Relaxed structures from a DFT study of interstitial Fe in TeO2 (P41212)

They can include metastable forms and reference structures, such as a clean host or a free molecule. Learned potentials proposed many of the starting structures, and made any amorphous part.

A periodic cell (FeO32Te16, charge +5, net moment 3 μB), relaxed in HSE06 with forces of up to 0.13 eV/Å left:
49
Lattice="-9.6885 0 0 0 -9.6885 0 -4.8443 -4.8443 7.7035" pbc="T T T"
O -3.696 -6.126 0.167
O -8.275 -6.299 0.383
O -7.972 -1.346 0.388
O -2.953 -1.205 0.441
O -4.051 -3.596 1.177
O -3.977 -8.656 1.325
O -9.166 -8.774 1.393
Fe -4.796 -7.071 1.35
O -8.993 -3.708 1.403
Te -7.982 -7.332 1.905
Te -7.434 -2.372 1.863
Te -2.574 -2.365 1.935
O -5.91 -5.736 2.174
O -6.255 -10.416 2.413
Te -1.854 -7.088 2.524
O -11.13 -10.467 2.705
O -3.801 -6.762 2.839
O -9.384 -6.735 3.006
O -11.456 -5.278 3.114
O -3.874 -11.655 3.199
O -8.618 -11.593 3.33
Te -4.949 -4.887 3.626
Te -4.994 -9.979 3.731
Te -9.7 -10.028 3.804
O -6.384 -8.452 4.226
O -11.519 -8.053 4.188
Te -9.903 -4.731 4.212
O -6.539 -3.798 4.184
O -11.073 -3.307 4.755
O -5.248 -6.018 5.086
O -5.549 -11.023 5.207
O -10.248 -10.571 5.539
O -10.421 -5.934 5.539
Te -6.9 -7.311 5.589
Te -7.007 -12.334 5.662
Te -12.115 -7.223 5.889
O -8.173 -8.846 6.079
Te -11.954 -12.089 6.179
O -8.509 -4.261 6.185
O -13.126 -8.968 6.276
O -13.022 -4.071 6.4
O -5.914 -12.954 7.03
O -10.816 -7.868 7.09
O -5.798 -7.745 7.058
Te -9.433 -9.348 7.324
Te -4.71 -4.821 7.458
Te -4.757 -9.394 7.563
Te -9.385 -5.034 7.646
O -10.836 -12.587 7.684

A periodic cell (FeO32Te16, charge +4, net moment 4 μB), relaxed in HSE06 with forces of up to 0.14 eV/Å left:
49
Lattice="-9.6885 0 0 0 -9.6885 0 -4.8443 -4.8443 7.7035" pbc="T T T"
O -3.088 -1.237 0.441
O -8.189 -6.142 0.492
O -7.989 -1.198 0.478
O -3.184 -6.274 0.655
O -4.2 -3.511 1.332
O -4.074 -8.681 1.351
Fe -4.827 -7.033 1.354
O -9.023 -3.609 1.404
O -9.211 -8.582 1.455
Te -7.82 -7.284 1.913
Te -7.48 -2.289 1.904
Te -2.605 -2.318 1.962
Te -2.123 -7.106 2.103
O -5.913 -5.704 2.271
O -6.197 -10.393 2.421
O -11.079 -10.411 2.483
O -11.272 -5.385 2.764
O -3.867 -6.906 2.948
O -8.627 -11.465 3.339
O -3.776 -11.54 3.329
O -8.842 -6.621 3.3
Te -9.817 -9.909 3.764
Te -5.032 -9.91 3.799
Te -5.015 -4.843 3.755
Te -9.863 -4.865 4.024
O -11.498 -8.181 4.162
O -6.568 -3.725 4.217
O -6.525 -8.477 4.282
O -11.226 -3.477 4.637
O -5.361 -6.014 5.144
O -5.599 -10.986 5.242
O -10.403 -10.683 5.364
O -10.401 -5.986 5.406
Te -7.067 -12.293 5.732
Te -12.067 -7.314 5.724
Te -7.012 -7.346 5.674
Te -11.878 -12.074 6.01
O -8.456 -4.269 6.192
O -13.145 -8.992 6.266
O -8.266 -8.881 6.256
O -13.042 -13.728 6.468
O -5.955 -12.892 7.081
O -10.828 -7.856 7.077
O -5.85 -7.799 7.079
O -10.652 -12.461 7.52
Te -9.577 -9.279 7.502
Te -14.413 -9.413 7.604
Te -9.453 -4.986 7.594
Te -14.357 -4.78 7.569

A periodic cell (FeO32Te16, charge +3, net moment 5 μB), relaxed in HSE06 with forces of up to 0.18 eV/Å left:
49
Lattice="-9.6885 0 0 0 -9.6885 0 -4.8443 -4.8443 7.7035" pbc="T T T"
O -3.027 -1.165 0.507
O -8.056 -6.057 0.582
O -8.007 -1.07 0.59
O -3.292 -6.165 0.802
Fe -5.012 -6.937 1.015
O -4.231 -3.429 1.349
O -4.2 -8.59 1.382
O -9.283 -8.437 1.444
O -9.025 -3.548 1.378
Te -7.79 -7.302 1.942
Te -7.469 -2.274 1.915
Te -2.546 -2.302 1.975
Te -2.238 -7.076 2.135
O -6.126 -10.416 2.433
O -5.833 -5.832 2.386
O -10.954 -10.459 2.469
O -10.936 -5.447 2.476
O -8.542 -11.502 3.398
O -3.671 -11.475 3.365
O -8.635 -6.605 3.424
O -3.488 -6.689 3.478
Te -9.804 -9.918 3.85
Te -5.013 -9.899 3.83
Te -4.886 -4.997 3.815
Te -9.833 -4.905 3.98
O -11.381 -8.458 4.304
O -6.543 -8.517 4.314
O -6.521 -3.817 4.258
O -11.376 -3.604 4.446
O -5.579 -11.025 5.231
O -5.362 -6.091 5.247
O -10.382 -10.873 5.346
O -10.484 -6.043 5.286
Te -7.063 -12.348 5.666
Te -12.088 -7.387 5.652
Te -7.011 -7.355 5.691
Te -11.967 -12.178 5.838
O -8.392 -8.867 6.231
O -8.486 -4.31 6.219
O -13.213 -9.041 6.265
O -13.193 -4.099 6.379
O -6.023 -12.888 7.112
O -5.943 -7.913 7.128
O -10.907 -7.832 7.132
O -10.783 -12.668 7.277
Te -9.637 -9.194 7.546
Te -14.421 -14.445 7.627
Te -14.407 -9.477 7.657
Te -9.449 -4.981 7.666

A periodic cell (FeO32Te16, charge +2, net moment 4 μB), relaxed in HSE06 with forces of up to 0.19 eV/Å left:
49
Lattice="-9.6885 0 0 0 -9.6885 0 -4.8443 -4.8443 7.7035" pbc="T T T"
O -8.101 -6.104 0.547
O -8.02 -1.151 0.534
O -2.986 -1.216 0.475
O -3.316 -6.125 0.695
Fe -5.152 -6.949 1.184
O -4.058 -8.613 1.37
O -9.001 -3.602 1.402
O -4.196 -3.463 1.365
O -9.206 -8.51 1.458
Te -7.78 -7.289 1.943
Te -7.458 -2.282 1.918
Te -2.343 -7.049 2.023
Te -2.549 -2.306 1.977
O -6.155 -10.375 2.422
O -10.975 -10.443 2.486
O -5.953 -5.683 2.46
O -11.013 -5.399 2.452
O -3.709 -11.466 3.335
O -8.552 -11.495 3.368
O -3.591 -6.697 3.378
O -8.715 -6.629 3.384
Te -5.01 -9.881 3.812
Te -4.907 -4.962 3.845
Te -9.829 -9.9 3.863
Te -9.877 -4.913 3.917
O -11.385 -8.512 4.344
O -6.531 -8.462 4.306
O -6.507 -3.742 4.296
O -11.396 -3.606 4.426
O -5.586 -10.963 5.235
O -10.348 -10.912 5.345
O -10.485 -6.037 5.258
O -5.376 -6.048 5.292
Te -7.08 -12.327 5.72
Te -12.034 -7.409 5.691
Te -7.019 -7.345 5.713
Te -11.925 -12.214 5.87
O -8.387 -4.294 6.217
O -13.183 -9.048 6.305
O -8.34 -8.883 6.257
O -13.194 -4.125 6.373
O -5.984 -12.847 7.139
O -5.91 -7.895 7.127
O -10.844 -7.829 7.134
O -10.757 -12.762 7.265
Te -14.416 -14.462 7.62
Te -9.584 -9.267 7.574
Te -14.408 -9.49 7.657
Te -9.383 -4.929 7.668

A periodic cell (FeO32Te16, charge +1, net moment 3 μB), relaxed in HSE06 with forces of up to 0.13 eV/Å left:
49
Lattice="-9.6885 0 0 0 -9.6885 0 -4.8443 -4.8443 7.7035" pbc="T T T"
Te -9.48 -4.722 0.019
O -8.018 -1.168 0.504
O -2.985 -1.224 0.488
O -8.126 -6.154 0.662
O -3.34 -6.116 0.671
Fe -5.317 -7.002 1.116
O -4.091 -8.595 1.333
O -9.225 -8.551 1.384
O -8.953 -3.616 1.442
O -4.189 -3.483 1.369
Te -7.442 -2.264 1.906
Te -2.365 -7.024 1.991
Te -2.54 -2.315 2
Te -7.734 -7.381 2.082
O -6.172 -10.323 2.433
O -10.974 -5.417 2.427
O -10.996 -10.443 2.498
O -5.943 -5.683 2.452
O -8.542 -11.471 3.349
O -3.747 -11.449 3.303
O -3.573 -6.672 3.378
O -8.581 -6.337 3.51
Te -5.013 -9.863 3.825
Te -4.89 -4.976 3.819
Te -9.828 -9.889 3.855
Te -9.845 -4.882 3.904
O -11.361 -8.474 4.346
O -6.515 -3.75 4.281
O -6.495 -8.494 4.387
O -11.54 -3.547 4.361
O -5.571 -10.996 5.217
O -10.365 -10.903 5.317
O -5.369 -6.081 5.254
O -10.556 -5.961 5.259
Te -7.089 -12.333 5.694
Te -12.015 -7.384 5.707
Te -11.996 -12.225 5.849
Te -6.973 -7.349 5.782
O -8.369 -4.322 6.204
O -8.344 -8.896 6.267
O -13.239 -4.141 6.314
O -13.104 -9.091 6.377
O -6.012 -12.855 7.119
O -10.792 -7.794 7.121
O -10.757 -12.813 7.162
O -5.876 -7.921 7.172
Te -9.587 -9.292 7.58
Te -14.449 -4.788 7.591
Te -9.381 -4.945 7.654

A periodic cell (FeO32Te16, net moment 4 μB), relaxed in HSE06 with forces of up to 0.12 eV/Å left:
49
Lattice="-9.6885 0 0 0 -9.6885 0 -4.8443 -4.8443 7.7035" pbc="T T T"
Te -4.777 -9.433 0.048
Te -4.671 -4.803 0.03
Te -9.445 -4.736 0.084
O -3.022 -6.044 0.519
O -7.568 -1.414 0.452
O -8.053 -6.038 0.633
O -3.428 -1.205 0.728
O -4.218 -8.314 1.446
O -4.105 -3.702 1.429
O -8.939 -3.562 1.448
O -8.734 -8.501 1.664
Te -2.571 -7.091 2.011
Te -7.288 -2.383 1.991
Te -2.591 -2.281 1.995
Te -7.453 -7.178 2.059
O -10.998 -10.373 2.412
O -6.052 -10.403 2.52
O -10.87 -5.568 2.463
O -6.076 -5.352 2.479
O -8.489 -11.386 3.271
O -3.676 -6.429 3.372
O -3.682 -11.511 3.458
O -8.475 -6.561 3.518
Te -9.77 -9.829 3.746
Te -4.91 -4.758 3.762
Te -4.975 -9.846 3.922
Te -9.791 -4.97 3.887
O -11.255 -3.471 4.166
O -11.417 -8.47 4.329
O -6.536 -8.5 4.379
O -6.648 -3.557 4.353
O -10.196 -10.866 5.229
O -10.43 -5.982 5.325
O -5.509 -5.827 5.272
O -5.556 -10.9 5.354
Te -11.996 -12.18 5.602
Te -7.207 -12.159 5.749
Te -7.274 -7.566 5.825
Te -11.905 -7.469 5.822
O -13.215 -3.929 5.86
O -8.501 -4.024 6.344
O -8.276 -9.145 6.358
O -13.178 -9.049 6.37
O -6.023 -12.916 7.04
O -11.045 -12.878 7.146
O -10.658 -8.09 7.088
O -5.948 -7.832 7.123
Te -5.768 -5.196 7.168
Fe -13.023 -14.189 7.672

A periodic cell (FeO32Te16, charge -1, net moment 5 μB), relaxed in HSE06:
49
Lattice="-9.6885 0 0 0 -9.6885 0 -4.8443 -4.8443 7.7035" pbc="T T T"
Te -9.455 -4.767 0.036
Fe -8.411 -9.428 0.179
Te -1.279 -9.334 0.278
O -7.828 -1.486 0.413
O -2.99 -6.179 0.47
O -8.063 -6.155 0.602
O -3.521 -1.333 0.667
O -4.245 -8.429 1.467
O -4.032 -3.821 1.465
O -8.919 -3.7 1.49
O -8.351 -8.585 1.789
Te -2.635 -7.163 2.028
Te -7.352 -2.425 1.971
Te -2.691 -2.381 1.967
Te -7.235 -7.042 2.075
O -6.105 -10.378 2.402
O -10.849 -5.623 2.442
O -6.171 -5.188 2.411
O -11.054 -10.384 2.505
O -8.551 -11.388 3.217
O -3.865 -6.381 3.32
O -3.782 -11.562 3.403
O -8.388 -6.53 3.485
Te -9.803 -9.813 3.797
Te -4.999 -9.805 3.771
Te -9.767 -5.018 3.845
Te -5.018 -4.833 3.839
O -11.289 -3.524 4.19
O -6.826 -3.494 4.174
O -6.446 -8.368 4.317
O -11.387 -8.511 4.395
O -5.686 -10.784 5.191
O -5.628 -5.915 5.246
O -10.236 -10.885 5.251
O -10.385 -6.039 5.291
Te -7.238 -12.077 5.606
Te -11.951 -12.273 5.676
Te -6.971 -7.33 5.811
Te -11.893 -7.474 5.858
O -12.936 -4.172 6.127
O -8.247 -9.058 6.334
O -13.112 -9.094 6.38
O -8.417 -4.073 6.356
O -5.817 -12.753 6.613
O -5.821 -7.948 7.142
O -10.798 -12.679 7.152
O -10.68 -8.052 7.168
Te -9.426 -9.64 7.636
Te -9.643 -14.286 7.671

A periodic cell (FeO32Te16, charge -2, net moment 4 μB), relaxed in HSE06 with forces of up to 0.23 eV/Å left:
49
Lattice="-9.6885 0 0 0 -9.6885 0 -4.8443 -4.8443 7.7035" pbc="T T T"
Te -4.649 -4.772 0.008
Te -9.504 -9.529 0.231
Te -4.683 -9.473 0.162
O -5.921 -8.016 0.168
O -2.937 -1.213 0.29
O -7.885 -1.295 0.479
O -3.277 -6.221 0.575
O -8.282 -6.356 0.675
O -8.889 -3.699 1.448
O -3.973 -3.713 1.361
O -3.846 -8.668 1.656
Te -2.535 -2.277 1.771
O -9.265 -8.769 2.046
Te -2.508 -7.135 2.026
Te -7.331 -2.281 1.955
O -6.258 -5.246 2.116
Te -7.312 -6.761 2.284
O -6.268 -10.28 2.449
O -10.999 -5.366 2.395
O -4.017 -11.416 2.794
O -11.095 -10.435 2.767
O -8.576 -11.484 3.264
O -3.597 -6.562 3.416
O -8.63 -6.211 3.528
Te -9.658 -9.733 3.738
Te -4.994 -9.901 3.798
Te -10.017 -4.699 3.834
Te -4.872 -4.907 4.04
O -11.678 -3.3 3.965
O -11.189 -8.308 4.362
O -6.658 -8.822 4.477
O -5.916 -6.385 4.538
O -6.606 -3.786 4.585
Te -12.117 -11.481 5.125
O -5.357 -11.129 5.163
O -10.679 -5.692 5.301
O -10.307 -10.909 5.369
O -4.026 -4.819 5.699
Te -7.077 -7.557 5.79
Te -11.842 -7.335 5.814
Te -7.118 -12.259 5.904
O -8.543 -13.613 6.411
O -12.936 -9.189 6.482
O -8.18 -9.176 6.458
O -5.674 -7.889 6.987
Fe -12.477 -12.898 7.148
O -10.571 -7.824 7.093
O -6.037 -12.741 7.347
Te -14.292 -9.576 7.7

A periodic cell (FeO32Te16, charge -3, net moment 1 μB), relaxed in HSE06 with forces of up to 0.14 eV/Å left:
49
Lattice="-9.6885 0 0 0 -9.6885 0 -4.8443 -4.8443 7.7035" pbc="T T T"
Te -9.607 -9.568 0.083
O -7.964 -1.424 0.529
O -3.112 -1.13 0.493
Te -5.795 -9.429 0.74
Fe -7.759 -7.981 0.69
O -3.121 -5.989 0.725
O -8.911 -3.891 1.319
O -4.172 -3.533 1.332
O -6.313 -5.074 1.516
O -4.647 -8.185 1.587
O -9.194 -8.637 1.73
Te -7.522 -2.672 1.834
Te -2.579 -2.281 1.782
Te -2.446 -7.094 2.06
Te -6.604 -6.72 2.434
O -10.698 -5.852 2.442
O -10.977 -10.43 2.581
O -6.053 -10.341 2.591
O -8.565 -11.658 3.251
O -3.695 -11.475 3.254
O -8.16 -6.332 3.548
O -3.384 -6.535 3.582
Te -9.683 -9.929 3.787
Te -9.639 -4.994 3.919
Te -4.863 -9.734 3.963
Te -4.778 -4.79 4.09
O -11.234 -3.588 4.149
O -6.381 -3.583 4.305
O -11.271 -8.559 4.401
O -6.415 -8.456 4.518
O -10.219 -11.005 5.24
O -10.329 -6.123 5.234
O -5.387 -10.845 5.33
Te -12.014 -12.091 5.358
O -5.366 -5.913 5.443
O -3.737 -3.939 5.404
Te -11.894 -7.403 5.723
Te -7.329 -12.5 5.764
O -8.548 -4.198 5.782
Te -7.123 -7.334 5.929
O -13.333 -8.933 6.187
O -8.356 -8.841 6.322
O -11.245 -12.742 6.972
O -6.199 -12.992 7.201
O -10.882 -8.046 7.181
O -5.988 -7.833 7.279
Te -4.749 -9.782 7.478
O -13.244 -11.186 7.646
Te -9.569 -9.536 7.693

A periodic cell (FeO32Te16, charge +4, net moment 2 μB), relaxed in HSE06 with forces of up to 0.26 eV/Å left:
49
Lattice="-9.6885 0 0 0 -9.6885 0 -4.8443 -4.8443 7.7035" pbc="T T T"
O -7.99 -1.234 0.443
O -3.073 -1.216 0.409
O -8.118 -6.135 0.459
O -3.432 -6.316 0.684
O -4.048 -8.671 1.325
O -4.201 -3.514 1.298
O -9.165 -8.562 1.443
Fe -4.769 -7.058 1.399
O -9.009 -3.63 1.379
Te -7.749 -7.266 1.89
Te -7.435 -2.328 1.851
Te -2.616 -2.314 1.905
O -5.895 -5.69 2.24
Te -2.111 -7.279 2.347
O -6.223 -10.411 2.404
O -11.046 -10.403 2.484
O -11.25 -5.492 2.767
O -3.886 -6.934 2.997
O -8.595 -11.55 3.307
O -3.781 -11.527 3.276
O -8.761 -6.617 3.291
Te -9.725 -10.006 3.742
Te -5.007 -4.881 3.747
Te -5.037 -9.936 3.774
Te -9.855 -4.866 3.995
O -11.504 -8.106 4.159
O -6.555 -3.733 4.188
O -6.55 -8.517 4.281
O -11.249 -3.526 4.592
O -5.574 -11.014 5.218
O -5.405 -6.026 5.15
O -10.351 -10.755 5.329
O -10.385 -5.989 5.381
Te -7.061 -12.322 5.698
Te -7.04 -7.382 5.67
Te -12.097 -7.21 5.772
Te -11.849 -12.123 6
O -8.442 -4.275 6.134
O -13.12 -8.923 6.242
O -8.3 -8.924 6.268
O -13.07 -4.069 6.432
O -5.969 -12.893 7.077
O -10.838 -7.774 7.066
O -5.875 -7.848 7.075
O -10.624 -12.575 7.462
Te -9.65 -9.279 7.491
Te -14.381 -14.444 7.57
Te -14.382 -9.423 7.57
Te -9.46 -4.94 7.56

A periodic cell (FeO32Te16, net moment 2 μB), relaxed in HSE06 with forces of up to 0.14 eV/Å left:
49
Lattice="-9.6885 0 0 0 -9.6885 0 -4.8443 -4.8443 7.7035" pbc="T T T"
Te -4.73 -9.515 0.057
Te -9.473 -4.697 0.065
O -7.738 -1.393 0.446
O -3.031 -5.998 0.505
O -8.083 -6.063 0.59
O -3.24 -1.172 0.655
O -4.204 -8.342 1.418
O -4.119 -3.626 1.411
O -8.943 -3.594 1.48
O -8.664 -8.508 1.641
Te -2.549 -7.087 1.946
Te -7.393 -7.11 2.03
Te -7.324 -2.354 1.959
Te -2.588 -2.342 1.99
O -6.047 -10.387 2.445
O -10.854 -5.575 2.445
O -6.133 -5.31 2.374
O -11.008 -10.451 2.575
O -8.459 -11.408 3.327
O -3.667 -6.481 3.298
O -3.72 -11.536 3.405
O -8.457 -6.561 3.484
Te -9.773 -9.85 3.848
Te -4.99 -4.922 3.784
Te -4.993 -9.848 3.877
Te -9.773 -4.99 3.869
O -11.27 -3.495 4.163
O -6.573 -8.592 4.368
O -11.388 -8.498 4.375
O -6.654 -3.649 4.456
O -5.557 -6.161 5.063
O -10.193 -10.914 5.328
O -5.561 -10.945 5.289
O -10.415 -5.99 5.306
Te -12.009 -12.222 5.593
Te -7.218 -12.119 5.718
Te -7.105 -7.451 5.768
Te -11.928 -7.445 5.817
O -13.245 -4.002 5.856
O -8.287 -9.031 6.334
O -13.181 -9.032 6.362
O -8.432 -4.062 6.4
O -11.123 -13.013 7.148
O -10.711 -8.008 7.132
O -6.072 -12.668 7.185
O -5.917 -7.805 7.174
Te -5.721 -4.871 7.513
Fe -13.034 -14.058 7.665
Te -9.492 -9.563 7.683

A periodic cell (FeO32Te16, charge -1, net moment 3 μB), relaxed in HSE06 with forces of up to 0.17 eV/Å left:
49
Lattice="-9.6885 0 0 0 -9.6885 0 -4.8443 -4.8443 7.7035" pbc="T T T"
Te -4.775 -9.473 0.003
Te -9.476 -4.747 0.027
Fe -8.446 -9.335 0.171
Te -1.254 -9.293 0.256
O -7.735 -1.47 0.381
O -3.012 -6.16 0.506
O -8.121 -6.172 0.604
O -3.297 -1.265 0.649
O -4.038 -3.758 1.433
O -4.246 -8.433 1.496
O -8.93 -3.677 1.473
O -8.592 -8.566 1.834
Te -7.341 -2.406 1.927
Te -2.638 -7.154 2.047
Te -2.618 -2.391 1.989
Te -7.339 -7.105 2.067
O -6.078 -10.342 2.364
O -6.178 -5.275 2.401
O -11.014 -10.39 2.505
O -10.851 -5.616 2.458
O -8.507 -11.38 3.223
O -3.849 -6.398 3.338
O -3.758 -11.53 3.372
O -8.412 -6.528 3.512
Te -4.981 -9.782 3.745
Te -9.791 -9.822 3.839
Te -5.054 -4.857 3.827
Te -9.771 -4.998 3.855
O -11.301 -3.54 4.169
O -6.812 -3.538 4.226
O -6.471 -8.383 4.295
O -11.381 -8.493 4.406
O -5.684 -10.791 5.141
O -5.658 -5.94 5.234
O -10.253 -10.923 5.255
O -10.379 -6.002 5.319
Te -7.224 -12.047 5.593
Te -12.005 -12.353 5.681
Te -7.003 -7.353 5.789
Te -11.901 -7.453 5.875
O -12.992 -4.244 6.037
O -8.234 -9.091 6.332
O -13.11 -9.089 6.389
O -8.307 -4.092 6.476
O -5.806 -12.668 6.658
O -10.81 -12.785 7.129
O -10.653 -8.043 7.149
O -5.831 -7.93 7.119
Te -9.433 -9.632 7.641

A periodic cell (FeO32Te16, charge -4), relaxed in HSE06 with forces of up to 0.14 eV/Å left:
49
Lattice="-9.6885 0 0 0 -9.6885 0 -4.8443 -4.8443 7.7035" pbc="T T T"
Te -4.562 -9.692 0.082
Te -9.332 -4.585 0.052
Te -4.761 -4.605 0.1
O -3.223 -6.078 0.515
O -3.251 -1.316 0.584
O -7.937 -0.733 0.697
Fe -6.63 -6.141 0.775
O -9.365 -2.862 0.973
O -7.813 -4.702 1.217
O -9.492 -8.287 1.286
O -3.991 -8.581 1.505
O -4.517 -3.837 1.804
Te -7.58 -2.262 1.752
Te -2.507 -7.165 1.854
Te -7.753 -7.801 2.114
Te -2.411 -2.47 2.133
O -10.706 -5.655 2.166
O -5.889 -10.504 2.408
O -11.063 -10.625 2.56
O -6.024 -6.008 2.682
O -8.492 -11.448 3.352
O -3.422 -6.55 3.357
O -3.645 -11.727 3.476
O -8.63 -6.903 3.532
Te -9.826 -4.946 3.673
O -11.147 -3.559 3.681
Te -4.786 -10.032 3.811
Te -4.966 -5.032 3.817
Te -9.678 -9.826 3.916
O -5.942 -8.357 4.224
O -6.632 -3.732 4.223
O -11.285 -8.425 4.443
O -10.596 -5.827 5.143
O -5.572 -11.022 5.209
O -8.184 -9.31 5.191
O -10.227 -10.832 5.382
O -5.43 -5.98 5.404
Te -7.107 -7.735 5.543
Te -7.177 -12.308 5.621
Te -12 -7.274 5.707
Te -11.867 -11.926 6.226
O -13.236 -8.896 6.207
O -8.42 -4.226 6.29
O -13.264 -13.63 6.438
O -6.11 -12.869 7.044
O -6.261 -8.504 7.005
O -10.939 -7.671 7.202
O -10.625 -12.613 7.502
Te -4.824 -14.399 7.563

A periodic cell (FeO32Te16, charge -4), relaxed in HSE06 with forces of up to 0.16 eV/Å left:
49
Lattice="-9.6885 0 0 0 -9.6885 0 -4.8443 -4.8443 7.7035" pbc="T T T"
Te -9.338 -4.584 0.024
Te -4.588 -9.655 0.076
Te -4.727 -4.589 0.119
O -3.209 -6.082 0.525
O -3.274 -1.262 0.539
O -7.951 -0.753 0.71
Fe -6.582 -6.151 0.821
O -9.379 -2.892 0.992
O -7.809 -4.726 1.175
O -9.469 -8.27 1.259
O -4.035 -8.557 1.525
O -4.488 -3.826 1.829
Te -7.589 -2.271 1.765
Te -2.517 -7.173 1.873
Te -7.758 -7.834 2.138
O -10.664 -5.716 2.129
Te -2.398 -2.473 2.107
O -5.89 -10.535 2.424
O -11.054 -10.613 2.527
O -6.026 -5.99 2.777
O -8.498 -11.452 3.363
O -3.406 -6.516 3.375
O -3.595 -11.714 3.496
O -8.643 -6.91 3.54
O -11.116 -3.575 3.533
Te -9.784 -4.975 3.62
Te -4.778 -10.037 3.816
Te -9.697 -9.833 3.909
Te -4.953 -5.017 3.883
O -5.93 -8.354 4.244
O -6.632 -3.72 4.249
O -11.286 -8.4 4.433
O -10.581 -5.784 5.11
O -5.546 -11.023 5.223
O -8.184 -9.326 5.193
O -10.276 -10.824 5.363
Te -7.121 -7.75 5.55
O -5.415 -5.963 5.478
Te -7.18 -12.285 5.636
Te -11.982 -7.252 5.713
Te -11.871 -12.093 6.095
O -13.26 -8.812 6.203
O -8.474 -4.144 6.282
O -13.281 -13.711 6.418
O -6.119 -12.888 7.05
O -6.29 -8.515 7.021
O -10.91 -7.667 7.196
O -10.687 -12.556 7.546
Te -4.856 -14.421 7.571

A periodic cell (FeO32Te16, charge +5, net moment 1 μB), relaxed in DD-RSH-CAM with forces of up to 0.15 eV/Å left:
49
Lattice="-9.6885 0 0 0 -9.6885 0 -4.8443 -4.8443 7.7035" pbc="T T T"
Te -4.475 -0.157 0.009
O -3.597 -6.101 0.127
O -8.275 -6.282 0.394
O -7.97 -1.312 0.455
O -2.941 -1.232 0.485
O -3.912 -3.777 1.046
O -3.981 -8.637 1.338
O -9.202 -8.74 1.382
Fe -4.906 -7.071 1.428
O -8.985 -3.663 1.37
Te -8.03 -7.3 1.911
Te -7.445 -2.353 1.886
Te -2.571 -2.393 1.929
O -6.008 -5.744 2.279
O -6.296 -10.428 2.46
Te -1.948 -7.042 2.554
O -11.176 -10.549 2.794
O -3.801 -6.639 2.825
O -9.403 -6.699 2.987
O -11.444 -5.257 3.145
O -3.958 -2.026 3.068
O -8.64 -11.579 3.322
Te -4.983 -4.914 3.623
Te -5.003 -10.035 3.733
Te -9.703 -10.037 3.769
O -11.577 -7.997 4.203
Te -9.917 -4.76 4.224
O -6.576 -3.85 4.227
O -6.298 -8.475 4.25
O -11.038 -3.335 4.817
O -5.223 -6.037 5.09
O -5.568 -11.09 5.161
O -10.191 -10.528 5.533
Te -6.832 -7.296 5.548
O -10.424 -5.957 5.523
Te -6.99 -12.406 5.669
Te -12.095 -7.172 5.883
O -8.258 -8.752 5.959
Te -11.959 -12.14 6.206
O -8.439 -4.283 6.245
O -13.096 -8.895 6.3
O -12.991 -4.085 6.462
O -5.859 -12.99 6.995
O -5.82 -7.783 7.032
O -10.804 -7.87 7.06
Te -9.485 -9.288 7.176
Te -14.376 -4.817 7.485
O -10.795 -12.545 7.616
Te -14.404 -9.368 7.55

A periodic cell (FeO32Te16, charge +5, net moment 5 μB), relaxed in DD-RSH-CAM with forces of up to 0.26 eV/Å left:
49
Lattice="-9.6885 0 0 0 -9.6885 0 -4.8443 -4.8443 7.7035" pbc="T T T"
O -6.182 -7.861 0.01
O -4.064 -6.044 0.021
Te -4.417 -0.182 0.092
O -8.351 -6.302 0.391
O -7.941 -1.318 0.462
O -2.772 -1.101 0.512
O -3.893 -3.556 0.811
Fe -5 -6.996 1.343
O -9.196 -8.772 1.366
O -4.054 -8.629 1.416
O -8.954 -3.673 1.36
Te -8.072 -7.304 1.915
Te -2.538 -2.388 1.877
Te -7.439 -2.338 1.915
O -6.084 -5.697 2.363
O -6.337 -10.416 2.541
Te -1.984 -6.946 2.566
O -3.802 -6.523 2.847
O -11.219 -10.599 2.926
O -3.991 -2.054 2.941
O -9.442 -6.731 3.001
O -11.409 -5.211 3.249
O -8.669 -11.573 3.333
Te -4.965 -4.872 3.613
Te -4.952 -10.055 3.728
Te -9.7 -10.003 3.73
O -6.086 -8.381 4.183
O -11.61 -8.013 4.158
Te -9.859 -4.803 4.344
O -6.575 -3.842 4.298
O -10.953 -3.359 4.931
O -5.151 -5.982 5.121
O -5.515 -11.101 5.182
Te -6.705 -7.256 5.486
O -10.167 -10.316 5.553
O -10.374 -6.074 5.59
Te -6.978 -12.365 5.699
O -8.005 -8.874 5.799
Te -12.06 -7.306 5.891
Te -12.032 -12.23 6.23
O -13.14 -8.976 6.26
O -8.505 -4.242 6.296
O -13.099 -4.133 6.358
O -5.893 -13.011 7.044
Te -9.281 -9.28 6.998
O -10.807 -8.179 7.024
O -5.76 -7.74 7.014
Te -4.73 -4.856 7.479
Te -14.421 -9.375 7.566

A periodic cell (FeO32Te16, charge +4, net moment 4 μB), relaxed in DD-RSH-CAM with forces of up to 0.24 eV/Å left:
49
Lattice="-9.6885 0 0 0 -9.6885 0 -4.8443 -4.8443 7.7035" pbc="T T T"
O -8.383 -6.127 0.478
O -2.997 -1.211 0.479
O -8.004 -1.149 0.562
O -3.209 -6.257 0.651
Fe -4.896 -6.953 1.283
O -4.15 -3.464 1.28
O -4.135 -8.685 1.395
O -9.207 -8.561 1.447
O -9.028 -3.604 1.38
Te -7.885 -7.263 1.908
Te -2.593 -2.285 1.984
Te -7.45 -2.213 1.96
Te -2.218 -7.044 2.087
O -5.979 -5.693 2.341
O -11.087 -10.436 2.549
O -6.219 -10.417 2.483
O -11.162 -5.356 2.637
O -3.776 -6.788 3.069
O -8.638 -11.47 3.338
O -3.818 -11.486 3.279
O -8.808 -6.611 3.318
Te -9.838 -9.92 3.811
Te -5.013 -9.928 3.818
Te -5.014 -4.956 3.785
Te -9.901 -4.838 3.97
O -6.566 -8.471 4.227
O -11.384 -8.28 4.245
O -6.508 -3.743 4.286
O -11.269 -3.533 4.563
O -5.434 -6.097 5.172
O -5.589 -10.944 5.264
O -10.403 -10.779 5.348
O -10.434 -5.98 5.314
Te -7.031 -7.388 5.625
Te -7.041 -12.349 5.749
Te -11.955 -7.285 5.672
Te -11.875 -12.128 5.947
O -8.327 -8.875 6.202
O -13.104 -8.995 6.281
O -8.388 -4.238 6.266
O -13.058 -4.076 6.456
O -5.915 -7.991 7.043
O -5.904 -12.896 7.081
O -10.796 -7.819 7.069
O -10.742 -12.502 7.405
Te -9.572 -9.224 7.498
Te -14.344 -14.45 7.577
Te -14.314 -9.381 7.589
Te -9.351 -4.969 7.664
